r2SCAN and r2SCAN+rVV10 run on magnesium fluorosulfate (space group P-3) finished: ε∞ = 2.14, ε_ion = 1.60, real part of the refractive index = 1.46, birefringence magnitude = 0.047, reflectance in the transparent region below the gap = 0.035, electronic polarizability αe = 9.42 Å³ per formula unit
HSE run on BaAg2GeSe3S (space group Cm) finished: ε∞ = 6.42, real part of the refractive index = 2.53, birefringence magnitude = 0.251, reflectance in the transparent region below the gap = 0.188, electronic polarizability αe = 31.3 Å³ per formula unit
r²SCAN run on LiZnPS4 (space group I-4) finished: ε∞ = 4.53, ε_ion = 2.72, real part of the refractive index = 2.13, birefringence magnitude = 0.018, reflectance in the transparent region below the gap = 0.130, electronic polarizability αe = 19.3 Å³ per formula unit
HSE run on SrPtRhO6 (space group P312) finished: ε∞ = 16.4, real part of the refractive index = 4.05, birefringence magnitude = 2.212, reflectance in the transparent region below the gap = 0.364, electronic polarizability αe = 25.1 Å³ per formula unit
HSE run on pyrochlore Lu2V2O7 (space group Fd-3m) finished: ε∞ = 5.55, real part of the refractive index = 2.36, birefringence magnitude = 0.000, reflectance in the transparent region below the gap = 0.163, electronic polarizability αe = 17.5 Å³ per formula unit
HSE run on thallium lead triiodide (space group Cmcm) finished: ε∞ = 5.99, real part of the refractive index = 2.45, birefringence magnitude = 0.134, reflectance in the transparent region below the gap = 0.176, electronic polarizability αe = 30.3 Å³ per formula unit
HSE run on copper aluminium ditelluride (space group Pm) finished: ε∞ = 7.32, real part of the refractive index = 2.71, birefringence magnitude = 0.265, reflectance in the transparent region below the gap = 0.212, electronic polarizability αe = 17.1 Å³ per formula unit; vs expt.: CuAlTe2 (chalcopyrite, I-42d): refractive index 3.3
r2SCAN and HSE06 run on plutonium(III) orthophosphate (space group P21/c) finished: ε∞ = 3.48, ε_ion = 8.74, real part of the refractive index = 1.86, birefringence magnitude = 0.053, reflectance in the transparent region below the gap = 0.091, electronic polarizability αe = 7.98 Å³ per formula unit
PBEsol+U run on copper(II) metavanadate (space group P-1) finished: ε∞ = 5.21, ε_ion = 7.03, real part of the refractive index = 2.28, birefringence magnitude = 0.221, reflectance in the transparent region below the gap = 0.153, electronic polarizability αe = 15.8 Å³ per formula unit
r²SCAN run on BaTaF7 (space group Pa-3) finished: ε∞ = 2.51, ε_ion = 7.49, real part of the refractive index = 1.59, birefringence magnitude = 0.000, reflectance in the transparent region below the gap = 0.051, electronic polarizability αe = 9.73 Å³ per formula unit
r2SCAN+rVV10 and HSE06 run on Ba2US6 (space group P42/nmc) finished: ε∞ = 7.62, ε_ion = 8.87, real part of the refractive index = 2.76, birefringence magnitude = 0.702, reflectance in the transparent region below the gap = 0.219, electronic polarizability αe = 38.3 Å³ per formula unit
r²SCAN run on Al2GeS (space group I-42d) finished: ε∞ = 8.90, ε_ion = 3.31, real part of the refractive index = 2.98, birefringence magnitude = 0.092, reflectance in the transparent region below the gap = 0.248, electronic polarizability αe = 15.2 Å³ per formula unit
HSE run on TbWO4Br (space group P-1) finished: ε∞ = 3.48, real part of the refractive index = 1.86, birefringence magnitude = 0.097, reflectance in the transparent region below the gap = 0.091, electronic polarizability αe = 13.6 Å³ per formula unit
r2SCAN and r2SCAN+rVV10 run on 2H-MoSe2 (space group P63/mmc) finished: ε∞ = 12.8, ε_ion = 0.29, real part of the refractive index = 3.58, birefringence magnitude = 1.456, reflectance in the transparent region below the gap = 0.317, electronic polarizability αe = 11.9 Å³ per formula unit; vs expt.: electronic permittivity 17.1 (2H, in the basal plane, infrared reflectivity), refractive index 4.8 (2H, at 630 nm, Kramers-Kronig reflectivity), size of the birefringence 1.44 (layered, uniaxial, at 1550 nm, optically negative, spectroscopic ellipsometry)
r²SCAN run on Ag2AlBS4 (space group I-4) finished: ε∞ = 6.06, ε_ion = 2.41, real part of the refractive index = 2.46, birefringence magnitude = 0.098, reflectance in the transparent region below the gap = 0.178, electronic polarizability αe = 22.3 Å³ per formula unit
r²SCAN run on Ag2GaBS4 (space group I-4) finished: ε∞ = 6.66, ε_ion = 2.71, real part of the refractive index = 2.58, birefringence magnitude = 0.083, reflectance in the transparent region below the gap = 0.195, electronic polarizability αe = 23.4 Å³ per formula unit
r²SCAN run on LuBi2O4Br (space group P4/mmm) finished: ε∞ = 5.38, ε_ion = 17.6, real part of the refractive index = 2.32, birefringence magnitude = 0.140, reflectance in the transparent region below the gap = 0.158, electronic polarizability αe = 19.4 Å³ per formula unit
HSE run on BaBi2F8 (space group C2/m) finished: ε∞ = 2.90, real part of the refractive index = 1.70, birefringence magnitude = 0.043, reflectance in the transparent region below the gap = 0.068, electronic polarizability αe = 15.4 Å³ per formula unit
r2SCAN+U and HSE06 run on AgVF5 (space group C2/c) (remark: has imaginary modes) finished: ε∞ = 2.63, real part of the refractive index = 1.62, birefringence magnitude = 0.120, reflectance in the transparent region below the gap = 0.056, electronic polarizability αe = 8.63 Å³ per formula unit, highest polar longitudinal optical phonon frequency = 780 cm^-1
HSE run on MgFeGaO4 (space group Imma) finished: ε∞ = 3.79, real part of the refractive index = 1.95, birefringence magnitude = 0.088, reflectance in the transparent region below the gap = 0.103, electronic polarizability αe = 8.55 Å³ per formula unit
HSE run on half-Heusler DyPtSb finished: ε∞ = 15.7, real part of the refractive index = 3.97, birefringence magnitude = 0.000, reflectance in the transparent region below the gap = 0.357, electronic polarizability αe = 14.0 Å³ per formula unit
r²SCAN run on caesium hexafluoroantimonate (space group R-3) finished: ε∞ = 2.04, ε_ion = 2.62, real part of the refractive index = 1.43, birefringence magnitude = 0.012, reflectance in the transparent region below the gap = 0.031, electronic polarizability αe = 8.85 Å³ per formula unit; vs expt.: refractive index 1.4 (powder, at 589 nm, in the basal plane, grain immersion in white light)
r²SCAN run on AgTiF5 (space group Immm) (remark: has imaginary modes) finished: ε∞ = 2.85, ε_ion = 14.6, real part of the refractive index = 1.69, birefringence magnitude = 0.156, reflectance in the transparent region below the gap = 0.065, electronic polarizability αe = 10.0 Å³ per formula unit
r2SCAN and HSE06 run on gadolinium scandium oxide (space group R-3) finished: ε∞ = 3.99, ε_ion = 14.3, real part of the refractive index = 2.00, birefringence magnitude = 0.055, reflectance in the transparent region below the gap = 0.111, electronic polarizability αe = 7.96 Å³ per formula unit; vs expt.: GdScO3 (Pnma): refractive index 2.17 (film, ellipsometry at 400 nm)
r²SCAN run on SnTeO4 (space group Pnc2) (remark: has imaginary modes) finished: ε∞ = 5.22, real part of the refractive index = 2.28, birefringence magnitude = 0.179, reflectance in the transparent region below the gap = 0.153, electronic polarizability αe = 11.1 Å³ per formula unit, highest polar longitudinal optical phonon frequency = 696 cm^-1
HSE run on CuSc5Se8 (space group F-43m) finished: ε∞ = 7.06, real part of the refractive index = 2.66, birefringence magnitude = 0.000, reflectance in the transparent region below the gap = 0.205, electronic polarizability αe = 54.4 Å³ per formula unit
r²SCAN run on Er2SiO4Se (space group Pbcm) finished: ε∞ = 4.75, ε_ion = 13.9, real part of the refractive index = 2.18, birefringence magnitude = 0.029, reflectance in the transparent region below the gap = 0.138, electronic polarizability αe = 14.5 Å³ per formula unit
HSE run on Sr2CrO5 (space group C2/m) finished: ε∞ = 3.30, real part of the refractive index = 1.82, birefringence magnitude = 0.056, reflectance in the transparent region below the gap = 0.084, electronic polarizability αe = 13.4 Å³ per formula unit
r2SCAN and r2SCAN+rVV10 run on BaSrSn2Se4 (space group P2/m) (remark: has imaginary modes) finished: ε∞ = 8.42, real part of the refractive index = 2.90, birefringence magnitude = 0.254, reflectance in the transparent region below the gap = 0.238, electronic polarizability αe = 41.3 Å³ per formula unit, highest polar longitudinal optical phonon frequency = 183 cm^-1
r²SCAN run on thallous oxalate (space group P21/c) finished: ε∞ = 3.88, ε_ion = 8.63, real part of the refractive index = 1.97, birefringence magnitude = 0.262, reflectance in the transparent region below the gap = 0.107, electronic polarizability αe = 15.1 Å³ per formula unit
r²SCAN run on NaBaPdH3 (space group P63/mmc) finished: ε∞ = 5.51, ε_ion = 8.70, real part of the refractive index = 2.35, birefringence magnitude = 0.234, reflectance in the transparent region below the gap = 0.162, electronic polarizability αe = 13.8 Å³ per formula unit
HSE run on W3MoSe6S2 (space group P3m1) finished: ε∞ = 11.4, real part of the refractive index = 3.38, birefringence magnitude = 1.326, reflectance in the transparent region below the gap = 0.295, electronic polarizability αe = 44.4 Å³ per formula unit